formula; symmetry; system; theory; remark; result; observed
HfZrTiN3; P3m1; -; SevenNet-l3i5 (machine-learned potential); -; formation energy -1.7 eV/atom; -
Bi2InSbTe6; R3m; -2.4% biaxial strain in the (0001) plane; PBE+D3(BJ); -; strain normal to the (0001) plane 2.705 %; -
ordered W0.25Mo0.75S1.5Se0.5; P3m1; -; PBE+D3(BJ); -; volume 18 Å³/atom; -
RuNiAl2; P4mm; +1.5% uniaxial strain along [001]; SevenNet-l3i5 (machine-learned potential); -; "energy relative to the unstrained cell 1.342 meV/atom; uniaxial stress, positive in tension 2.170 GPa"; -
ordered Ge0.5SiSn0.5C; Imm2; +0.75% biaxial strain in the (010) plane; PET-OMat-S (machine-learned potential); -; "energy relative to the unstrained cell 1.413 meV/atom; mean in-plane stress, positive in tension 1.923 GPa"; -
BaAl2SnO6; R32; at 7.5 GPa; HSE06@PBE; -; calculated smallest direct gap 1.711 eV; -
TiWC; P3m1; at 10 GPa; DFT-r2SCAN; -; lowest optical phonon at the zone centre (negative if imaginary) 190.9 cm⁻¹; -
W3MoTe8; Pm; -; DFT-r2SCAN; -; density of states within about 0.4 eV of the Fermi level 0.264 states/eV per atom; -
tausonite (SrTiO3); -; -3% biaxial strain in the (001) plane; DFT-PBE; -; "lowest optical phonon at the zone centre (negative if imaginary) -213.4 cm⁻¹; mean electronic relative permittivity 6.247"; unstrained SrTiO3 (Pm-3m): electronic permittivity = 6.2 (from n squared)
ordered Hf0.5Zr0.5; P-6m2; +1.5% biaxial strain in the (0001) plane; DFT-r2SCAN; -; volume 23 Å³/atom; -
ordered InP0.75As0.25; R3m; -1% biaxial strain in the (0001) plane; GFN1-xTB (tight binding); -; "energy relative to the unstrained cell 1.900 meV/atom; mean in-plane stress, positive in tension -1.126 GPa"; -
ordered PtGe0.25Si0.75; Pm; -; WC; -; formation energy -0.6 eV/atom; -
NaCuSe; P4/nmm; +2% uniaxial strain along [110]; DFT (LDA); -; volume 18 Å³/atom; unstrained NaCuSe (P4/nmm): volume = 19.11 Å³/atom (diffraction)
Al5GaN6; P31m; -; DFT-r2SCAN; -; static dielectric constant 8; -
ZnSiN2; R-3m; -3% biaxial strain in the (0001) plane; SevenNet-l3i5 (machine-learned potential); -; volume 8 Å³/atom; -
TaVSn2S6TeSe; P3m1; +2.4% biaxial strain in the (0001) plane; HSEsol; -; calculated band gap 0.0 eV; -
MgZnSiO4; I2_12_12_1; +1% uniaxial strain along [010]; DFT-PBEsol; -; "lattice constant a 6.500 Å; lattice constant b 6.899 Å; lattice constant c 7.100 Å; density 3.792 g/cm³; mean distance to the nearest neighbour 1.739 Å; shortest distance from Si to its first shell of neighbours 1.645 Å"; -
MnFe2Pt2Ni7; Pmmm; +1% uniaxial strain along [001]; DFT-PBE; -; "density of states within about 0.4 eV of the Fermi level 0.876 states/eV per atom; spin polarisation near the Fermi level -36.58 %; largest spin moment on one atom 3.526 μB; energy relative to the unstrained cell 0.600 meV/atom; uniaxial stress, positive in tension 1.541 GPa"; -
MgCdHgO3; Cmc2_1; -; PET-OMat-S (machine-learned potential); -; bulk modulus 92 GPa; -
hcp Mg; P63/mmc; at 1.5 GPa; DFT-PBEsol; doubtful; mean Fermi velocity 9.167 10⁵ m/s; -
Sr2SbNbO6; Pmm2; -; DFT-PBEsol; -; formation energy -2.5 eV/atom; -
PbSi2; C2/m; -1.6% biaxial strain in the (001) plane; DFT-PBE; -; "density of states within about 0.2 eV of the Fermi level 0.121 states/eV per atom; energy relative to the unstrained cell 4.505 meV/atom; mean in-plane stress, positive in tension -1.664 GPa"; -
Bi2Se; P-3m1; -; PBE+D3(BJ); -; volume 30 Å³/atom; -
SnGe3O8; C2/m; -; optB86b-vdW+U; -; electron effective mass 0.19 m_e; -